DFT results

* β-Sn (I41/amd), at 2 GPa: PET-OMat-S (machine-learned potential) volume 27 Å³ per atom [experiment: Sn (I41/amd) at ambient pressure: volume 27.05 Å³/atom (diffraction)]
* SrAu₅ (P6/mmm): r²SCAN+D3(BJ) (remark: doubtful) density of states within about 0.2 eV of the Fermi level 0.358 states/eV per atom
* W₂GeSi₃ (Amm2), biaxially strained by +1.6% in the (001) plane: r²SCAN (remark: doubtful) density of states within about 0.2 eV of the Fermi level 0.080 states/eV per atom
* D022 TiAl3 (I4/mmm), at 3 GPa: GGA-PBEsol lowest optical phonon at the zone centre (negative if imaginary) 211.1 cm⁻¹
* Al₅P₄As (Imm2), uniaxial [100] strain of -3%: r²SCAN volume 21 Å³ per atom
* Tb₅Fe₄Sb₄ (R3m): GGA-PBE lattice constant a 4.527 Å, lattice constant c 49.55 Å
* Ga2TeSe (P-3m1), -1.2% uniaxial strain along [0001]: r²SCAN+D4 energy relative to the unstrained cell 0.333 meV/atom, uniaxial stress, positive in tension -0.148 GPa
* Pb₂ZnSe₃ (P-3m1): DFT-LDA shear modulus (Hill average) 21.58 GPa, Young's modulus (Hill average) 58.43 GPa, elastic constant C11 86.94 GPa, elastic constant C12 57.65 GPa, elastic constant C13 53.07 GPa, elastic constant C33 98.70 GPa